compound; space group; system; theory; remark; result; measured
SnZrS2Se2; -; sheet; HSE06; -; conduction band minimum below the vacuum level 6.2 eV; -
GeBiSb3Te7; P3m1; +0.5% biaxial strain in the (0001) plane; rev-vdW-DF2; -; "elastic strain energy 0.331 meV per atom; avg. in-plane stress (+ = tension) 0.342 GPa"; -
Re3P2S3; P-62m; -; PBE; -; density of states N(E) averaged over approximately EF ± 0.2 eV 0.760 states/eV per atom; -
Al3NiRu4NbTi; Amm2, No. 38; -; PBE; -; volume 14 A^3/atom; -
ReMo3S8; P-6m2, No. 187; -; optB88-vdW; -; density of states N(E) averaged over approximately EF ± 0.4 eV 0.278 states/eV per atom; -
NaAsSe2; R-3m; -; r2SCAN; -; electron effective mass 0.17 m₀; -
Co5Ir; Amm2, No. 38; P = 3 GPa; SevenNet-0 (machine-learned potential); -; volume 11 A^3/atom; -
YAgO2; R-3m, No. 166; -; PBE; -; formation energy per atom -2.1 eV/atom; -
1T-TiS2; P-3m1, No. 164; (0001) plane strained biaxially by +1%; HSE06; -; calculated band gap 0.7 eV; unstrained TiS2 (C6, P-3m1): optical gap 0.7 eV (298 K, Ti1+xS2, x near 0)
SnS; Fm-3m; on the lattice of PbS; PBE; -; "mean NN distance 3.005 angstrom; mean distance d_avg of the 6 nearest atoms from the Sn site 3.005 angstrom"; -
Ge3C; P3m1; +1.6% biaxial strain in the (0001) plane; LDA; -; density of states N(E) averaged over approximately EF ± 0.2 eV 0.183 states/eV per atom; -
HfWTe4; P3m1, No. 156; -; rev-vdW-DF2; -; formation energy per atom -0.3 eV/atom; -
PtLaGe; I4_1md, No. 109; -; r2SCAN; -; "D_calc 9.770 g cm⁻³; mean NN distance 2.745 angstrom; cell length a 4.290 angstrom; unit-cell parameter c 15.02 angstrom; mean distance d_avg of the 3 nearest atoms from the Pt site 2.490 angstrom"; a = 4.266, c = 14.965 Å (tetragonal LaPtSi-type, ordered ternary variant of alpha-ThSi2, 300 K, powder XRD)
antifluorite SnMg2; -; -; r2SCAN; -; calculated band gap 0.2 eV; band gap 0.21 eV (antifluorite, 298 K)
anatase (TiO2); -; -; r2SCAN; doubtful: it includes the strain energy of another functional's geometry; energy per atom referenced to the P42/nmc structure -130.3 meV per atom; -
Zr4S7Se; Pm, No. 6; -; PBE; doubtful; electron effective mass 0.57 m₀; -
KYF4; R-3m; -3.6% uniaxial strain along [11-20]; PBEsol; -; "unit-cell parameter c 20.91 angstrom; D_calc 3.653 g cm⁻³; mean NN distance 2.272 angstrom; smallest first-neighbour distance of yttrium 2.142 angstrom; distance from Y to its farthest first-shell neighbor 2.378 angstrom; mean transverse strain ε_trans 1.170 %"; unstrained KYF4 (phase not stated): density 3.6 g/cm³
Pb2BaAs2O8; P1, No. 1; (010) plane strained biaxially by -1%; PBE0@PBE; -; calculated band gap 5.4 eV; -
L10 MnGa; P4/mmm; -; PBEsol; without LO-TO splitting; top zone-centre optical mode 273 cm-1; -
Nb7Zr; P2/m, No. 10; -; ADP (force field); without LO-TO splitting; top zone-centre optical mode 190 cm-1; -
AlGaIn2O6; Cm, No. 8; -; HSEsol; -; calculated Eg (direct) 3.495 eV; -
TiNaNBr; R3m, No. 160; (0001) plane strained biaxially by +1.5%; optB86b-vdW; doubtful; "density of states N(E) averaged over approximately EF ± 0.2 eV 0.324 states/eV per atom; spin polarization ratio near the Fermi energy 83.96 %"; -
InTi; P4/mmm, No. 123; +1.5% uniaxial deformation along [100], cell otherwise fixed; SevenNet-0 (machine-learned potential); -; "elastic strain energy 1.361 meV per atom; axial stress under uniaxial loading (tensile positive) 1.488 GPa"; -
Pt2CoFe; Pmmm, No. 47; -; revPBE; -; calculated band gap 0.0 eV; -